Simulation summary

compound & symmetry & case & method & remark & result & measured \\
\hline
O$_{6}$Si$_{2}$Ti & C222 & +2.4% biaxial strain parallel to (100) & rigid-ion Morse (force field) & - & energy relative to the unstrained cell 9.754 meV/atom; mean in-plane stress, positive in tension 4.208 GPa & - \\
MgSSeZn & P3m1 & +1.6% [0001] uniaxial strain & GW (G0W0@PBE) & - & calculated smallest direct gap 3.050 eV & - \\
GaP & R$\bar{3}$m & -0.5% biaxial strain parallel to (11$\bar{2}$0) & DFT (PBEsol) & - & lattice constant c 18.98 Å; density 4.172 g/cm³; mean distance to the nearest neighbour 2.280 Å; shortest distance from Ga to its first shell of neighbours 2.361 Å; longest distance from Ga to its first shell of neighbours 2.438 Å; strain normal to the (11-20) plane 0.256 % & unstrained GaP (F-43m): density 4.13 g/cm³ (theoretical density) \\
As$_{2}$Nb$_{3}$P$_{2}$Ta & Cm & - & DFT (PBE) & - & density of states within about 0.2 eV of the Fermi level 0.166 states/eV per atom & - \\
AlNbO$_{4}$ & Pbcn & +1.2% biaxial strain parallel to (001) & DFT (PBEsol) & - & volume 10.2 Å³ per atom & - \\
Ga3Al2P3As2 & R3m & - & GFN1-xTB (tight binding) & - & shear modulus (Hill average) 34.29 GPa; Young's modulus (Hill average) 87.43 GPa; elastic constant C11 117.2 GPa; elastic constant C12 43.38 GPa; elastic constant C13 34.71 GPa; elastic constant C33 122.9 GPa & - \\
FeNa$_{3}$O$_{4}$ & Pmn2$_{1}$ & +0.8% biaxial strain parallel to (001) & mBJ & - & largest spin moment on one atom 1.751 μB & - \\
HfO$_{10}$Sc$_{4}$Zr & Amm2 & -1.5% biaxial strain parallel to (001) & DFT (PBE) & - & calculated band gap 4.58 eV & - \\
InNaO & P4/mmm & -1% biaxial strain in the (001) plane & DFT (PBEsol) & - & lattice constant a 3.313 Å; lattice constant c 4.454 Å; density 5.224 g/cm³; mean distance to the nearest neighbour 2.265 Å; shortest distance from Na to its first shell of neighbours 2.343 Å; longest distance from Na to its first shell of neighbours 2.343 Å & - \\
Co$_{2}$FeMn & P4mm & +0.5% [100] uniaxial strain & DFT (PBEsol) & doubtful & lattice constant c 6.945 Å; density 9.226 g/cm³; mean distance to the nearest neighbour 2.430 Å; shortest distance from Co to its first shell of neighbours 2.430 Å; longest distance from Co to its first shell of neighbours 2.464 Å; mean transverse strain -0.041 % & - \\
Mg$_{2}$STe & P3m1 & - & DFT (PBEsol) & - & density 3.137 g/cm³; mean distance to the nearest neighbour 2.549 Å; lattice constant a 4.256 Å; lattice constant c 21.08 Å; mean distance from the Mg site to its 4 nearest neighbours 2.624 Å & - \\
CdNb$_{2}$S$_{7}$Zn & C2 & -0.75% biaxial strain parallel to (001) & DFT (PBEsol) & - & longest distance from S to its first shell of neighbours 2.588 Å; strain normal to the (001) plane 0.831 % & - \\
spinel Cr$_{2}$Se$_{4}$Zn & - & -2.4% [111] uniaxial strain, lateral dimensions fixed & SevenNet-0 (machine-learned potential) & - & energy relative to the unstrained cell 3.944 meV/atom; uniaxial stress, positive in tension -2.485 GPa & - \\
N$_{2}$NbTa & P3m1 & - & revPBE & - & volume 13.3 Å³ per atom & - \\
KCoGeO4 & Pna21 & - & PBE+U & - & largest spin moment on one atom 3.030 μB & - \\
AlF$_{4}$Tl & I4/mcm & - & DFT (PBEsol) & - & volume 13.8 Å³ per atom & volume 14.11 Å³/atom (diffraction) \\
O$_{6}$Pb$_{2}$TiZr & Pmm2 & +1.5% biaxial strain parallel to (010) & DFT (PBEsol) & - & volume 13.9 Å³ per atom & - \\
hexagonal La$_{2}$O$_{2}$S & - & - & DFT (PBEsol) & - & mean electron effective mass 0.93 electron masses & - \\
MoNbTaW$_{5}$ & R3m & - & LAK & doubtful & density of states within about 0.2 eV of the Fermi level 0.356 states/eV per atom & - \\
CSn & P$\bar{6}$m2 & - & MACE-MPA-0 (machine-learned potential) & - & energy relative to the P63mc structure 803.9 meV/atom & - \\
Ba2ZrTiO6 & P4/mmm & -1.5% uniaxial strain along [001] & DFT (PBEsol) & - & energy relative to the unstrained cell 2.923 meV/atom; uniaxial stress, positive in tension -4.546 GPa & - \\
AlLa$_{2}$O$_{6}$Sc & R$\bar{3}$ & +2% biaxial strain parallel to (0001) & PET-OMat-S (machine-learned potential) & - & energy relative to the unstrained cell 10.54 meV/atom; mean in-plane stress, positive in tension 6.689 GPa & - \\
InMnHfF7 & Cmcm & - & PBE+U & - & volume 15.6 Å³ per atom & - \\
BrClLiNa & R3m & - & PBE0@PBE & - & calculated band gap 6.38 eV & - \\
SrPbTi2O6 & Pmm2 & -2.25% biaxial strain in the (010) plane & CHGNet 0.3.0 (machine-learned potential) & - & energy relative to the unstrained cell 5.885 meV/atom; mean in-plane stress, positive in tension -3.292 GPa & - \\
C$_{3}$Ge$_{2}$Si$_{4}$Zr & P3m1 & - & MACE-MPA-0 (machine-learned potential) & - & formation energy 0.01 eV per atom & - \\
CuI & P3m1 & -2% biaxial strain parallel to (0001) & r²SCAN+D3(BJ) & - & lattice constant a 4.015 Å; lattice constant c 21.72 Å; density 6.258 g/cm³; mean distance to the nearest neighbour 2.586 Å; shortest distance from I to its first shell of neighbours 2.585 Å; longest distance from I to its first shell of neighbours 2.648 Å & unstrained CuI (F-43m): density 5.63 g/cm³ (298 K) \\
HgMg$_{5}$Te$_{6}$ & Cm & - & r2SCAN meta-GGA & - & density 4.428 g/cm³; mean distance to the nearest neighbour 2.799 Å; lattice constant a 7.935 Å; lattice constant b 13.74 Å; lattice constant c 7.936 Å; β of the conventional cell 109.5 ° & - \\
SC16 AsGa & - & - & PBEsol+D3(BJ) & - & energy relative to the NiAs type structure -139.7 meV/atom & - \\
HgMnTe2 & Cm & on the lattice of CdMnTe2 & DFT (PBEsol) & - & mean distance to the nearest neighbour 2.700 Å; mean distance from the Hg site to its 4 nearest neighbours 2.805 Å & - \\
CdCl$_{2}$ & - & freestanding sheet & r2SCAN meta-GGA & - & ionization potential 8.39 eV & - \\
Nb$_{3}$O$_{8}$W & P2/m & -1% biaxial strain parallel to (001) & r2SCAN meta-GGA & - & volume 11.5 Å³ per atom & - \\